Computed values

When orthorhombic NbTa2Ge2Si4 (space group Fmm2, #42) is calculated with WC+SOC, the density of states within about 0.2 eV of the Fermi level is 0.299 states/eV per atom.
We ran r2SCAN meta-GGA on orthorhombic magnesium hafnium oxide MgHf2O5 (space group Cmcm, #63) and found that its onset of strong absorption (10 per μm) is 6.111 eV, its reflectance at 589 nm is 9.986 %, its refractive index at 589 nm is 1.924, its extinction coefficient at 589 nm is 0.000, its refractive index at 193 nm is 2.739 and its extinction coefficient at 193 nm is 0.439.
When triclinic C4H6N4O3S2 (space group P-1, #2) (at p = 1 GPa) is calculated with r2SCAN+D3(BJ), the electron effective mass is 2.75 m_e.
We ran GFN1-xTB (tight binding) on Ti2TaMoS8 (space group Pmm2) (remark: doubtful: it relaxed to a cell whose proportions differ from the given one's by over 8%) and found that its density of states within about 0.4 eV of the Fermi level is 0.616 states/eV per atom.
We ran r2SCAN meta-GGA on rhombohedral Ru-Pt-Ag-Ir compound RuPt2AgIr4 (space group R-3m, #166) (in the unit cell of RuPt2AgCu4) and found that its density of states within about 0.2 eV of the Fermi level is 0.861 states/eV per atom, its spin polarisation near the Fermi level is 18.51 % and its largest spin moment on one atom is 1.472 μB.
We ran WC on TlYbBr3 (space group Pm-3m) and found that its bulk modulus is 22 GPa.
When trigonal TaPt2S2Se4 (space group P3m1, #156) (uniaxial strain ∥ [11-20]: +2%) is calculated with rev-vdW-DF2, the volume is 21 Å³/atom.
When monoclinic C12H12S4 (space group P21/c, #14) (at p = 3 GPa) is calculated with DFT-LDA, the volume is 8 Å³/atom. In the lab, C12H12S4 (P21/c) at ambient pressure shows a volume of 10.66 Å³/atom (296 K, diffraction).
When tetragonal Cd2PbSiAs4 (space group I-42m, #121) is calculated with r2SCAN meta-GGA, the lattice constant a is 5.948 Å, the lattice constant c is 12.17 Å, the density is 5.860 g/cm³ and the mean distance to the nearest neighbour is 2.487 Å.
When orthorhombic La-Ag-Au-Sn compound La2AgAuSn4 (space group Amm2, #38) is calculated with r2SCAN+rVV10+SOC, the volume is 25 Å³/atom.
We ran r2SCAN+rVV10 on orthorhombic Pd-Au-Cu compound PdAu5Cu4 (space group Cmmm, #65) and found that its computed band gap is 0.0 eV.
When rhombohedral ScYAsSb (space group R3m, #160) is calculated with HISS, the volume is 25 Å³/atom.
When CrV2NbN4 (space group I-4m2) is calculated with r2SCAN meta-GGA, the formation energy is -1.1 eV/atom.
When trigonal SiP2O6F2 (space group P-3, #147) (+1.5% (0001) biaxial strain, out-of-plane dimension fixed) is calculated with HLE16, the electron effective mass is 0.91 m_e.
When Ga2AlP2As (space group I4/mmm) is calculated with DFT (PBEsol), the lowest optical phonon at the zone centre (negative if imaginary) is 39.06 cm⁻¹.
When gamma-WO3 (biaxial ε∥ = +0.5%, (010) plane) is calculated with DFT (PBEsol), the energy relative to the unstrained cell is 0.344 meV/atom and the mean in-plane stress, positive in tension is 0.886 GPa.
We ran r2SCAN meta-GGA on an ultrathin sheet of WTiSeS3 and found that its formation energy is -1.0 eV/atom.
We ran DFT (PBEsol) on rhombohedral Mg2YAsO6 (space group R3, #146) (R3 ordered phase, 23% dissimilar pairs) and found that its formation energy is -2.5 eV/atom.
We ran HSE06 hybrid DFT on orthorhombic magnesium indium hydride MgInH5 (space group Immm, #71) and found that its onset of strong absorption (10 per μm) is 4.255 eV, its reflectance at 589 nm is 11.87 %, its refractive index at 589 nm is 2.051, its extinction coefficient at 589 nm is 0.000, its refractive index at 193 nm is 2.298 and its extinction coefficient at 193 nm is 1.329.
We ran HSE06 hybrid DFT on CdI2-type SnSe2 and found that its computed band gap is 1.2 eV. As measured, it has a band gap of 1.0 eV (1T layered hexagonal (trigonal), optical absorption).
We ran DFT (PBEsol) on rhombohedral molybdenum tin selenide Mo15Sn2Se19 (space group R-3c, #167) (-3% (0001) biaxial strain, out-of-plane dimension fixed) (remark: without LO-TO splitting) and found that its highest zone-center phonon is 321 cm-1.
We ran r2SCAN meta-GGA on W2CoAl3 (space group R-3m) (+3% biaxial strain in the (0001) plane) and found that its volume is 14 Å³/atom.
When hexagonal Zr-Fe-Ga-Sn compound Zr6FeGaSn (space group P-6, #174) (biaxial ε∥ = -2%, (0001) plane) is calculated with mBEEF, the computed band gap is 0.0 eV.
When Ca2Nb2O7 (space group C2/m) (+1% biaxial strain in the (001) plane) is calculated with HSE06+BSE, the binding energy of the lowest direct exciton is 1.631 eV, the energy of the lowest bright exciton is 4.303 eV and the refractive index at 589 nm with excitons is 1.975. Experiment gives unstrained Ca2Nb2O7 (P21) a refractive index of 1.97 (single crystal, least principal value).
When eta-Mn3N2 (FM) is calculated with AM05, the density of states within about 0.4 eV of the Fermi level is 0.808 states/eV per atom and the spin polarisation near the Fermi level is -3.95 %.
When tetragonal AgCu2AsSe4 (space group P-42m, #111) is calculated with MACE-MPA-0 (machine-learned potential), the formation energy is 0.0 eV/atom.
When LiNbO3-type ZnGeO3 is calculated with DFT (PBEsol), the volume is 10 Å³/atom.
We ran r2SCAN meta-GGA on tetragonal Lu-Ni-Ga compound LuNiGa5 (space group P4/mmm, #123) (biaxial ε∥ = +4.5%, (001) plane) and found that its strain normal to the (001) plane is -2.632 %.
We ran HSE06 hybrid DFT on Pb3SnSeTe2S (space group Pmm2) and found that its longest distance from Se to its first shell of neighbours is 3.180 Å.
When V2MoTe6 (space group P-6m2) is calculated with rev-vdW-DF2, the volume is 26 Å³/atom.
We ran HSEsol on tetragonal niobium telluride NbTe4 (space group P4/mcc, #124) and found that its computed band gap is 0.0 eV. Measurements on NbTe4 (P4/mcc) find a band gap of 0 eV (metallic, no gap).
We ran DFT (PBEsol) on hexagonal strontium calcium tin silicide Sr6Ca6SnSi5 (space group P-6, #174) (biaxial ε∥ = -1.5%, (0001) plane) and found that its energy relative to the unstrained cell is 3.463 meV/atom and its mean in-plane stress, positive in tension is -1.196 GPa.